{"compound": "YBiCo2Se5", "space_group": "P21/m", "method": "r²SCAN+U+rVV10", "volume [A^3/atom]": 25}
{"compound": "Y3Si5ON9", "space_group": "Pbcm, orthorhombic", "method": "r²SCANh", "calculated band-gap energy [eV]": 3.7, "observed": "band gap = 4.0 eV (powder)"}
{"compound": "SrCu3O4", "space_group": "Pmmm, orthorhombic", "method": "r²SCAN+U", "calculated band-gap energy [eV]": 1.3}
{"compound": "(10-3)-oriented Sr8Ru4WTeO24 surface", "space_group": "C2/m, monoclinic", "method": "DFT (r2SCAN)", "remark": "may be polar", "surface energy σ [J/m²]": 1.0}
{"compound": "FeReF7", "space_group": "P-1, triclinic", "method": "HSE06+D3", "magnetic moment per atom [Bohr magnetons per atom]": 0.0}
{"compound": "Fe2CoSb3", "space_group": "P6_3/mmc, hexagonal", "method": "DFT (r2SCAN)", "ΔHf [eV per atom]": 0.0}
{"compound": "La3AgO5", "space_group": "Pnma, orthorhombic", "method": "DFT (r2SCAN)", "volume [A^3/atom]": 18}
{"compound": "MgNiGe3As4", "space_group": "P-1, triclinic", "method": "r²SCAN+rVV10", "ΔHf [eV per atom]": -0.2}
{"compound": "LaNiSb", "space_group": "F-43m", "method": "hybrid DFT (HSE06)", "calculated min. direct gap [eV]": 1.45, "calculated electronic band gap Eg with SOC included [eV]": 0.61}
{"compound": "Fe8Rh7Ag", "space_group": "Pm-3m, cubic", "method": "DFT (r2SCAN)", "largest local moment [μ_B]": 3.39, "magnetization [T]": 1.80, "absolute spin polarisation at the Fermi level [%]": 78, "energy by which FM order is favored over the best competing order [meV per magnetic atom]": 64}
{"compound": "Sr3P2", "space_group": "I4_1/amd, tetragonal", "system": "nonmagnetic calculation", "method": "DFT (r2SCAN)", "ΔHf [eV per atom]": -1.0, "observed": "Sr3P2 (phase not stated): formation enthalpy = -160.03 kcal/mol (298 K)"}
{"compound": "Co2Pd5GaS2", "space_group": "I4/mmm", "method": "DFT (r2SCAN)", "density [g cm⁻³]": 9.21, "energy relative to competing phases [meV/atom]": 118, "energy of cohesion [eV per atom]": 4.17, "electronic density of states at the Fermi level N(EF) [per eV per atom]": 0.37}